First-principles data

When HfMoN2 (P-6m2, No. 187) is calculated with PBEsol (remark: without LO-TO splitting), the highest Γ-point phonon frequency is 551 cm^-1.
We ran PBE on the (010) facet of ordered Zr0.5Ti0.5Si2 (Amm2, No. 38) (5.4 Å film) and found that its avg. NN distance rNN is 2.520 Å, its height difference between the highest and lowest nuclei in the film is 3.940 Å and its shortest interatomic distance d_min is 2.380 Å.
When Sb substituting for Si in alpha-quartz SiO2 (P3121) (16.7% Sb) is calculated with PBE, the net spin magnetisation per cell is 1 μB and the maximum local spin moment is 0.489 μB.
When an isolated sheet of tungstenite (tungsten(IV) sulfide) (P63/mmc, No. 194) (5 layers) is calculated with r2SCAN, the calculated direct band gap is 1.942 eV. As measured, WS2 (P63/mmc) has a smallest direct gap of 1.97 eV (roughly, as the A exciton's energy, at an unstated temperature, by spectroscopic ellipsometry, on exfoliated multilayer flakes).